[HSE] Sr2CdO2Br2 [No. 12]: calculated band gap = 4.46 eV
[GGA-PBEsol] rutile stannic oxide [No. 136], biaxially strained by +2.4% in the (110) plane: softest optical mode frequency at q = 0 (negative if unstable) = 124.1 1/cm, average lattice thermal conductivity at 300 K = 27.77 W/m-K, κ_lat ⊥ c at 300 K = 24.26 W/m-K, κL along the c axis at 300 K = 34.78 W/m-K, direction-averaged lattice contribution to the thermal conductivity at 300 K with every element isotopically pure = 28.87 W/m-K [lab value: unstrained SnO2 (P42/mnm): thermal conductivity 30.4 W/(m K) (328 K), thermal conductivity 98 W/(m K) (along c, 300 K); unstrained SnO2 (rutile, P42/mnm): thermal conductivity 55 W/(m K) (in the basal plane)]